DFT results

| Compound | Symmetry | Case | Theory | Calculated bandgap energy [eV] | experiment |
|---|---|---|---|---|---|
| hexagonal Na3Sb | P63/mmc | (0001) surface, 19.1 Å film | SCAN | 0.94 | Na3Sb (hexagonal, P63/mmc): band gap = 1.1 eV (n-type photocathode) |
| InTe (indium(II) telluride) | P6₃/mmc | isolated sheet, 2 layers | hybrid DFT (HSE06) | 1.55 | InTe (P63/mmc): band gap = 2.1 eV (film, 1 layer, scanning tunnelling spectroscopy) |
| AuHgITe | Pmma | - | r2SCAN0 | 1.84 | - |
| MoS₃SeW | Cm | isolated sheet, 1 layer | HSE06@PBE | 2.26 | - |